Calculated properties

* C8H12Cl4N4O2V2 (space group #2), pressure: 2 GPa: r²SCAN+rVV10 highest spin moment of any atom 0.729 μB
* LiLuNiSi (space group F-43m), on the lattice of LiScNiSi: DFT (LDA) highest spin moment of any atom 0.000 μB
* Fe3Pd4Si (space group #139): HISS (remark: not the ground state) highest spin moment of any atom 3.704 μB
* K6Fe2O5 (space group #8), -0.8% strain applied along the [001] axis: PBEsol+U (remark: doubtful: the result may owe much to the strain of another method's geometry) highest spin moment of any atom 3.582 μB
* NaReF6 (space group #166): PBEsol+SOC highest spin moment of any atom 1.440 μB, maximum on-site orbital magnetic moment (absolute value) 0.654 μB
* eriochalcite (H4CuO2Cl2): HSE06+D3(BJ) highest spin moment of any atom 0.731 μB
* NdSBr (space group P4/nmm): DFT-HSE06 highest spin moment of any atom 2.857 μB
* C8H28F6N2O4V2 (space group #2), pressure: 1 GPa: DFT (LDA) highest spin moment of any atom 0.960 μB
* Rb2PuCl6 (space group P-3m1): HLE17 highest spin moment of any atom 4.658 μB
* NaAgBaMnV2O8 (space group #156): DFT-r2SCAN highest spin moment of any atom 4.392 μB
* ordered CrAl0.5In0.5Se3 (space group #8), ferromagnetic order: r²SCAN+rVV10 highest spin moment of any atom 3.174 μB
* Sr2UNiO6 (space group #225): DFT-PBEsol highest spin moment of any atom 1.429 μB
* Cu2CrGaO4 (space group #164), 120-degree spiral spin configuration: DFT-HSE06 highest spin moment of any atom 2.857 μB, E − E(FM start) -9.297 meV per Cr atom
* RaSrCaFeS6 (space group #216), magnetic moments reversed on every other (111) plane: DFT-HSE06 highest spin moment of any atom 3.013 μB
* SrCoPdO6 (space group #162), -2% strain applied along the [0001] axis: DFT-PBEsol highest spin moment of any atom 1.137 μB, uniaxial stress σ (positive in tension) -1.525 GPa
* ErPSe4 (space group #141): HISS highest spin moment of any atom 2.998 μB
* neptunium disilicide (space group #15), biaxially strained by +3% in the (001) plane: DFT (LDA) (remark: doubtful: the result may have an error that comes from the set-up or the analysis) highest spin moment of any atom 3.372 μB
* MnF6 (space group R-3): DFT (LDA) highest spin moment of any atom 0.938 μB
* Cd4MnS4Se (space group I-4), spins alternating (101) planes: DFT-HSE06 highest spin moment of any atom 4.465 μB
* CuZn2P2O8 (space group #2), biaxially strained by -3.6% in the (100) plane: GAM highest spin moment of any atom 0.576 μB
* La2NiSnO6 (space group P4/mmm), at 6 GPa: LAK highest spin moment of any atom 1.698 μB
* CrPt3S8 (space group C2/m): HSE12s highest spin moment of any atom 3.046 μB
* V2Bi5O12 (space group #12), magnetic moments reversed on every other (110) plane: DFT-PBEsol highest spin moment of any atom 0.490 μB, energy relative to the solution obtained from ferromagnetic initial spins -11.32 meV per V atom
* Li3Dy (space group #225): DFT-PBEsol highest spin moment of any atom 4.547 μB
* Ba2LaRuO6 (space group #148): vdW-DF-cx highest spin moment of any atom 1.877 μB; vs measured: Ba2LaRuO6 (P-1): ordered moment 1.96 μB (powder, for Ru, neutron diffraction)
* ordered Sr0.5Ca0.5Ni2F6 (space group #12), biaxially strained by -1% in the (001) plane: DFT-r2SCAN highest spin moment of any atom 1.756 μB, E_strain 1.092 meV per atom, average in-plane stress (tensile positive) -1.000 GPa
* Cs4IrS4 (space group C2/m), +3% uniaxial strain along [100], other dimensions held: DFT-HSE06 (remark: not the ground state) highest spin moment of any atom 1.478 μB, E_strain 2.835 meV per atom, uniaxial stress σ (positive in tension) 0.795 GPa
* cupric molybdate-III (space group #2): LDA+U (remark: not the ground state) highest spin moment of any atom 0.725 μB
* Na2ZnMnCl6 (space group #146), fixed Na2CdMnCl6 cell: DD-r²SCANH highest spin moment of any atom 4.621 μB
* TiVCr2N4 (space group #25), pressure: 4.5 GPa: DFT-HSE06 (remark: doubtful) highest spin moment of any atom 2.796 μB
* cubic rubidium trichloromanganate: PBEsol+SOC highest spin moment of any atom 4.324 μB, maximum on-site orbital magnetic moment (absolute value) 0.004 μB; vs measured: RbMnCl3 (phase not stated): ordered moment 3.9 μB (for Mn, 4.2 K, from (100)+(003)+(101) magnetic lines, neutron diffraction)
* Ni2SbPO8 (space group #44): DFT-HSE06 highest spin moment of any atom 1.292 μB